{"formula": "In2GaAlO6", "sg": "P-6m2", "xc": "GW (G0W0@PBE)", "calculated band gap [eV]": 3.1}
{"formula": "LiSbO2", "sg": "P4mm", "xc": "HSE06@PBE", "remark": "doubtful: the step to a band edge, which was taken from another method's bands, may not hold here", "calculated band gap [eV]": 1.7}
{"formula": "Ta2O5", "sg": "Cm", "case": "sheared by +0.75% between the [001] and [010] axes", "xc": "PBEsol", "calculated band gap [eV]": 3.2, "observed": "unstrained Ta2O5 (phase not stated): band gap = 4.2 eV (300 K)"}
{"formula": "Pt6InAl", "sg": "P4/mmm", "case": "at 1.5 GPa", "xc": "r2SCAN", "calculated band gap [eV]": 0.0}
{"formula": "ordered AlP0.5Sb0.5", "sg": "Ima2", "xc": "HSE06@PBE", "calculated band gap [eV]": 0.9}
{"formula": "AlN", "sg": "F-43m", "case": "+2% biaxial strain in the (111) plane, other dimensions held", "xc": "LDA", "calculated band gap [eV]": 3.1, "observed": "unstrained AlN (zinc blende, F-43m): band gap = 5.34 eV (indirect)"}
{"formula": "wurtzite HgTe", "sg": "P63mc", "xc": "r2SCAN+D3(BJ)", "calculated band gap [eV]": 0.0, "observed": "HgTe (F-43m): band gap = 0 eV (a semimetal, at an unstated temperature)"}
{"formula": "tetragonal SrZrO3", "sg": "I4/mcm", "xc": "WC", "calculated band gap [eV]": 3.6}
{"formula": "PbHfO3", "sg": "P4mm", "case": "with the lattice vectors of PbTiO3", "xc": "HSE06", "calculated band gap [eV]": 3.2, "observed": "unstrained PbHfO3 (perovskite, Pbam): band gap = 3.4 eV (optical measurement)"}
{"formula": "PbSnS2", "sg": "P4/mmm", "xc": "LDA", "calculated band gap [eV]": 0.0, "observed": "PbSnS2 (Pnma): optical gap = 1.05 eV"}
{"formula": "tetragonal BaTiO3", "sg": "P4mm", "case": "at p = 4 GPa", "xc": "HSE06", "calculated band gap [eV]": 3.3, "observed": "BaTiO3 (P4mm): band gap = 3.2 eV (undoped)"}
{"formula": "ZrTiI8", "sg": "C2", "case": "-1.5% biaxial strain in the (100) plane, other dimensions held", "xc": "HSE06", "calculated band gap [eV]": 1.9}
{"formula": "ordered GeS0.5Se0.5", "sg": "Pmn21", "case": "uniaxial strain ∥ [100]: -1.5%", "xc": "PW91", "calculated band gap [eV]": 0.8, "observed": "unstrained GeS0.5Se0.5 (alloy, Pnma): band gap = 1.28 eV (optical absorption)"}
{"formula": "ordered Mg0.5Zn0.5Se", "sg": "R3m", "xc": "HSE06@PBE", "calculated band gap [eV]": 2.6}
{"formula": "CuInOS", "sg": "Pmm2", "xc": "WC", "calculated band gap [eV]": 0.0}
{"formula": "In5AlN6", "sg": "P31m", "xc": "HSE03", "calculated band gap [eV]": 1.0}
{"formula": "SnS2", "sg": "I-42d", "xc": "HSE06@PBE", "calculated band gap [eV]": 2.6, "observed": "SnS2 (P-3m1): band gap = 2.21 eV (single crystal, grown by chemical vapor transport)"}
{"formula": "TiVGe2Si2", "sg": "C2", "xc": "LDA", "calculated band gap [eV]": 0.0}
{"formula": "rutile-type ZrO2", "case": "with the lattice vectors of SnO2", "xc": "HSE06@PBE", "calculated band gap [eV]": 5.6, "observed": "unstrained ZrO2 (phase not stated): band gap = 5.7 eV (approximate)"}
{"formula": "GaAlB2As4", "sg": "Pmm2", "xc": "PBE", "calculated band gap [eV]": 0.0}
{"formula": "CsCl-type RbBr", "sg": "Pm-3m", "xc": "HSE06", "calculated band gap [eV]": 5.1, "observed": "RbBr (NaCl structure, Fm-3m): band gap = 7.51 eV"}
{"formula": "Mg2Bi2Te5", "sg": "P-3m1", "xc": "rVV10", "calculated band gap [eV]": 0.0}
{"formula": "Li2SrTaNbO7", "sg": "Cmcm", "xc": "HSE06@PBE", "calculated band gap [eV]": 3.8}
{"formula": "Rb3GaP2", "sg": "C2/c", "xc": "PBE+D3(BJ)", "calculated band gap [eV]": 1.1}